Calculations on LuTeF (R-3m) with SevenNet-l3i5 (machine-learned potential) yield a c44 of 15.33 GPa, a Hill-averaged Poisson ratio of 0.329, a polycrystalline longitudinal elastic wave velocity vl of 3.374 km s⁻¹, a vt (polycrystal) of 1.702 km s⁻¹ and a ΘD (elastic) of 198.3 K.

Calculations on tetragonal ZrAl₂BaO₆ (P4/mmm) with SevenNet-0 (machine-learned potential) yield a c44 of 97.88 GPa, a Hill-averaged Poisson ratio of 0.295, a polycrystalline longitudinal elastic wave velocity vl of 7.519 km s⁻¹, a vt (polycrystal) of 4.056 km s⁻¹ and a ΘD (elastic) of 608.1 K.

With PET-OMAD-S (machine-learned potential), we obtain for InZn4As3 (P4/mmm) a c44 of 7.55 GPa, a Hill-averaged Poisson ratio of 0.364, a polycrystalline longitudinal elastic wave velocity vl of 3.264 km s⁻¹, a vt (polycrystal) of 1.510 km s⁻¹ and a ΘD (elastic) of 186.9 K.

Calculations on tetragonal Al₂LuLaO₆ (P4/mmm) with SevenNet-0 (machine-learned potential) yield a c44 of 108.6 GPa.

Calculations on cubic Ca₃NP (Pm3̄m) with DFT (LDA) yield a c44 of 51.05 GPa, a Hill-averaged Poisson ratio of 0.181, a polycrystalline longitudinal elastic wave velocity vl of 7.440 km s⁻¹, a vt (polycrystal) of 4.642 km s⁻¹ and a ΘD (elastic) of 563.8 K.

Calculations on trigonal Cd₂AsCl (P3m1) with PBEsol+D3(BJ) (remark: doubtful: it relaxed to a cell whose proportions differ from the given one's by over 8%) yield a c44 of 6.13 GPa and a Hill-averaged Poisson ratio of 0.448.

With DFT-PBE, we obtain for trigonal PtOTe (P3m1) a c44 of 10.06 GPa, a Hill-averaged Poisson ratio of 0.402, a polycrystalline longitudinal elastic wave velocity vl of 3.263 km s⁻¹, a vt (polycrystal) of 1.321 km s⁻¹ and a ΘD (elastic) of 172.1 K.

With SevenNet-l3i5 (machine-learned potential), we obtain for hexagonal AgMg₁₄Sb (P6̄m2) a c44 of 8.33 GPa, a Hill-averaged Poisson ratio of 0.395, a polycrystalline longitudinal elastic wave velocity vl of 4.482 km s⁻¹, a vt (polycrystal) of 1.867 km s⁻¹ and a ΘD (elastic) of 223.2 K.

With MACE-MPA-0 (machine-learned potential), we obtain for trigonal SiZrCrN₃ (P3m1) a c44 of 114.0 GPa, a highest Γ-point phonon frequency of the simulation cell of 626.1 cm⁻¹, a Hill-averaged Poisson ratio of 0.311, a polycrystalline longitudinal elastic wave velocity vl of 6.993 km s⁻¹, a vt (polycrystal) of 3.662 km s⁻¹ and a ΘD (elastic) of 574.4 K.

With Stillinger-Weber (force field), we obtain for CdZnSe2 (P3m1) (on the lattice of CdZnS2) a c44 of 39.76 GPa, a Hill-averaged Poisson ratio of 0.329, a polycrystalline longitudinal elastic wave velocity vl of 4.710 km s⁻¹, a vt (polycrystal) of 2.377 km s⁻¹ and a ΘD (elastic) of 282.5 K.

With MACE-MPA-0 (machine-learned potential), we obtain for rhombohedral AlTiO₃ (R3c) a c44 of 74.76 GPa, a Hill-averaged Poisson ratio of 0.319, a polycrystalline longitudinal elastic wave velocity vl of 8.487 km s⁻¹, a vt (polycrystal) of 4.375 km s⁻¹ and a ΘD (elastic) of 685.7 K.

With PET-OMat-S (machine-learned potential), we obtain for rhombohedral CrHfCSi (R3m) a c44 of 35.31 GPa, a Hill-averaged Poisson ratio of 0.358, a polycrystalline longitudinal elastic wave velocity vl of 5.196 km s⁻¹, a vt (polycrystal) of 2.446 km s⁻¹ and a ΘD (elastic) of 346.3 K.

With SevenNet-l3i5 (machine-learned potential), we obtain for tetragonal Sn₂Co₃Mn₃ (P4mm) (remark: not the ground state) a c44 of 103.7 GPa.

With SevenNet-l3i5 (machine-learned potential), we obtain for tetragonal Al₄CoRhIr₂ (P4/mmm) a c44 of 100.3 GPa.

Calculations on rhombohedral AlCoBi₂O₆ (R3) with MACE-MPA-0 (machine-learned potential) yield a c44 of 40.26 GPa, a Hill-averaged Poisson ratio of 0.297, a polycrystalline longitudinal elastic wave velocity vl of 4.285 km s⁻¹, a vt (polycrystal) of 2.303 km s⁻¹ and a ΘD (elastic) of 332.4 K.

Calculations on cubic titanium (Fm3̄m) with DFT-PBEsol yield a c44 of 59.81 GPa, a Hill-averaged Poisson ratio of 0.351, a polycrystalline longitudinal elastic wave velocity vl of 5.890 km s⁻¹, a vt (polycrystal) of 2.819 km s⁻¹ and a ΘD (elastic) of 369.4 K. Experiment gives Ti (P63/mmc) a longitudinal speed of sound of 6070 m/s, or 6.07 km/s (298 K), a transverse speed of sound of 3.12 km/s (at room temperature) and a Debye temperature of 420 K (compiled low-temperature limit). Experiment gives Ti (hcp, P63/mmc) a Poisson's ratio of 0.321.

Calculations on hexagonal Ru₃NaSi₂ (P6/mmm) with PET-OMat-S (machine-learned potential) yield a c44 of 95.20 GPa.

Calculations on rhombohedral Ni₃PdSi₄ (R3) with MACE-MPA-0 (machine-learned potential) yield a c44 of 52.29 GPa, a Hill-averaged Poisson ratio of 0.367, a polycrystalline longitudinal elastic wave velocity vl of 5.965 km s⁻¹, a vt (polycrystal) of 2.735 km s⁻¹ and a ΘD (elastic) of 401.5 K.

With DFT-PBEsol, we obtain for trigonal InBNP (P3m1) (remark: doubtful) a c44 of 48.00 GPa, a Hill-averaged Poisson ratio of 0.267, a polycrystalline longitudinal elastic wave velocity vl of 6.763 km s⁻¹, a vt (polycrystal) of 3.813 km s⁻¹ and a ΘD (elastic) of 527.6 K.

Calculations on Y2ScGaN4 (I4/mmm) with DFT-PBE yield a c44 of 120.5 GPa.

With SevenNet-l3i5 (machine-learned potential), we obtain for trigonal Sn₃SSeTe (P3m1) a c44 of 14.67 GPa, a Hill-averaged Poisson ratio of 0.325, a polycrystalline longitudinal elastic wave velocity vl of 3.009 km s⁻¹, a vt (polycrystal) of 1.532 km s⁻¹ and a ΘD (elastic) of 167.1 K.

With PET-MAD-S 1.6 (machine-learned potential), we obtain for trigonal InSnCuAu (P3m1) a c44 of 33.06 GPa and a Hill-averaged Poisson ratio of 0.394.

With DFT-PBEsol, we obtain for omega-Ta (P6/mmm) a c44 of -6.03 GPa.

Calculations on trigonal Sb₂TeSe (P3m1) with SevenNet-0+D3(BJ) (machine-learned potential) yield a c44 of 16.82 GPa.